DFT results

Q: What does DFT-HSE06 give for rutile TiO2 (P42/mnm) (at 7.5 GPa)?
A: The theoretical electronic band gap is 3.37 eV.
Measurements on TiO2 (rutile, P42/mnm) at ambient pressure find a band gap of 3.0 eV (direct).

Q: What does PET-OMAD-S+D3(BJ) (machine-learned potential) give for AuAg₃I₄ (P3m1) (under biaxial strain of -1% in the (0001) plane)?
A: The cell volume per atom is 27.8 Å³ per atom.

Q: What does PET-OMat-S (machine-learned potential) give for AgCo₂Rh (P3m1)?
A: The arithmetic mean of the Voigt and Reuss shear moduli is 64.53 GPa, the E_VRH is 170.6 GPa, the C11 is 278.3 GPa, the C12 is 126.5 GPa, the C13 is 92.17 GPa and the C33 is 263.0 GPa.

Task: estimate the LAK result for Al₂Ga₃InN₆ (Pm) (+1% [010] uniaxial strain).
Answer: theoretical electronic band gap 2.28 eV

Q: What does DFT (LDA) give for CuCdZnO₃ (P4mm)?
A: The net magnetic moment μ is 0.00 μB/atom.

Task: estimate the DFT-r2SCAN result for rutile HfO₂ (P4₂/mnm) (remark: without LO-TO splitting).
Answer: ω_max(Γ) 813 cm⁻¹
As measured, HfO2 (monoclinic, P21/c) has a highest zone-centre phonon of 774 cm⁻¹ (highest Raman-active mode, Raman spectroscopy).

Q: What does PET-OMat-S (machine-learned potential) give for β-Pt₂Si (+2.4% [0001] uniaxial strain)?
A: The cell volume per atom is 15.0 Å³ per atom.
When unstrained Pt2Si (I4/mmm) is measured, the volume is 15.49 Å³/atom (diffraction).

Q: What does PBE+U give for Sr8CaEuSi6 (I4/m)?
A: The cell volume per atom is 31.7 Å³ per atom.

Task: estimate the DFT-PBEsol result for CdSi4 (Fmmm).
Answer: theoretical electronic band gap 0.00 eV

Q: What does GW (G0W0@PBE) give for NbLiO₂ (P6₃/mmc) (under biaxial strain of +1% in the (0001) plane)?
A: The theoretical E_g^dir is 2.304 eV.

Task: estimate the SCAN result for In2B3N5 (Fmm2).
Answer: theoretical E_g^dir 2.870 eV

Task: estimate the rigid-ion Morse (force field) result for ZrSnO4 (Pmn21).
Answer: cell volume per atom 12.4 Å³ per atom

Task: estimate the SevenNet-0 (machine-learned potential) result for In4PAs3 (Amm2).
Answer: θ_D from the mean sound velocity 207.4 K

Q: What does DFT-PBE give for GaInN2 (R-3m)?
A: The cell volume per atom is 11.4 Å³ per atom.

Q: What does DFT-PBE give for BiTe₃ (R3m)?
A: The theoretical electronic band gap is 0.00 eV.

Task: estimate the DFT (LDA) result for Pb4C3Ge (R3m).
Answer: E_f 1.32 eV/atom